First-principles data

hexagonal TaRuCo in #194 by r²SCAN -> mean atomic volume 14 Å3/atom
monoclinic InSbS$_{2}$ in #8 by LDA -> mean atomic volume 24 Å3/atom
YScPt2Ag2 in Pm by r²SCAN -> mean atomic volume 19 Å3/atom
trigonal Cs$_{2}$PdNiH$_{6}$ in #164 by PBEsol -> mean atomic volume 16 Å3/atom
orthorhombic ordered Zr$_{0.5}$Ti$_{0.5}$Si$_{0.75}$Ge$_{0.25}$Te in #42 by HISS (remark: doubtful: it relaxed to a cell whose proportions differ from the given one's by over 8%) -> mean atomic volume 22 Å3/atom
tetragonal indium monotelluride in #140 by PET-MAD-S 1.6 (machine-learned potential) -> mean atomic volume 33 Å3/atom [observed: InTe (Fm-3m): volume 29.22 Å³/atom (diffraction)]
monoclinic ordered Hf$_{0.25}$Zr$_{0.75}$O$_{2}$ in #6 by PBEsol -> mean atomic volume 10 Å3/atom
Mn3Fe6Co2Ni4 in P-1 by PBEsol (remark: doubtful) -> mean atomic volume 10 Å3/atom
orthorhombic NiZn$_{5}$ in #38 by r2SCAN+rVV10 -> mean atomic volume 13 Å3/atom
monoclinic SnPt$_{3}$S$_{8}$ in #10 by rVV10 -> mean atomic volume 20 Å3/atom
Ag8In3 in C2/m by PBEsol -> mean atomic volume 18 Å3/atom
monoclinic Si$_{2}$GeC$_{3}$ in #8 by PBEsol -> mean atomic volume 11 Å3/atom
Zr2TiO6 in P42/mnm by rigid-ion Morse (force field) -> mean atomic volume 12 Å3/atom
monoclinic SrGe$_{2}$I$_{6}$ in #12 by rev-vdW-DF2 -> mean atomic volume 39 Å3/atom
rhombohedral In$_{4}$Al$_{2}$P$_{3}$Sb$_{3}$ in #146 by PBEsol -> mean atomic volume 28 Å3/atom
SiTe in C2 by rVV10 -> mean atomic volume 31 Å3/atom